Simulation summary

HSE06 run on LaTiNbO6 in P3, #143 finished: computed band gap = 5.2 eV
HSE06 run on Cd3ZnSe4 in I-42m, #121 finished: computed band gap = 1.6 eV
r²SCANh run on V3MoO6 in R3, #146 finished: computed band gap = 1.1 eV
G0W0 with spin-orbit coupling run on La3NS3 in Pnma finished: computed band gap = 2.3 eV
r²SCAN+rVV10 run on Sr5Bi3O in Pnma, #62 finished: computed band gap = 0.0 eV
HSE06 run on Ca2CuO2Cl in R-3m, #166 finished: computed band gap = 4.2 eV
HSE06 run on LiPN2 in I-42d, #122 finished: computed band gap = 5.1 eV
HSE06 run on Cu2InGaTe4 in I-4, #82 finished: computed band gap = 1.2 eV [experiment: Cu2InGaTe4 (alloy, I-42d): band gap = 1.27 eV (film, optical absorption)]
r²SCAN+rVV10 run on HgZnTeSe in R3m, #160 (remark: without spin-orbit coupling) finished: computed band gap = 0.1 eV
DD-r²SCANH with spin-orbit coupling run on chalcopyrite ZnSiP2 finished: computed band gap = 2.1 eV [experiment: band gap = 2.07 eV (chalcopyrite, pseudodirect)]
evGW0 run on SrSnO2 in Pmmn, #59 finished: computed band gap = 2.5 eV
r²SCAN run on Th2C in Fd-3m, #227 finished: computed band gap = 0.0 eV
HSE06+D3 run on kochkarite (PbBi4Te7) in P-3m1 finished: computed band gap = 0.7 eV [experiment: band gap = 0.2 eV]
DD-r²SCANH with spin-orbit coupling run on rh-In2O3 finished: computed band gap = 3.6 eV [experiment: optical gap = 3.08 eV (rhombohedral (corundum-type), from the matched diffraction card and hexagonal indexing, powder, UV-visible absorption)]
HSE06 run on Al2CS in I-42d, #122 finished: computed band gap = 2.5 eV
HSE06 run on Si2Te in Pmmn, #59 finished: computed band gap = 0.0 eV
r²SCAN run on Li2CaSiO4 in I-42m finished: computed band gap = 6.2 eV
r²SCAN run on BaNiIn2 in Cmcm, #63 finished: computed band gap = 0.0 eV
r²SCAN+rVV10 run on Cs2TiI6 in Fm-3m finished: computed band gap = 1.0 eV [experiment: optical gap = 1.02 eV (powder, indirect optical onset)]
HSE06 run on Ba5Bi3O in Pnma, #62 finished: computed band gap = 0.0 eV
HSE06 run on Cu2HgSiTeS3 in Cm, #8 finished: computed band gap = 1.2 eV
r²SCAN run on VPd12 in Im-3, #204 finished: computed band gap = 0.0 eV
HSE06 run on YSb3Se6 in P21/m, #11 finished: computed band gap = 1.2 eV
r²SCAN run on Sc3Zr3N4 in C2/m, #12 finished: computed band gap = 0.0 eV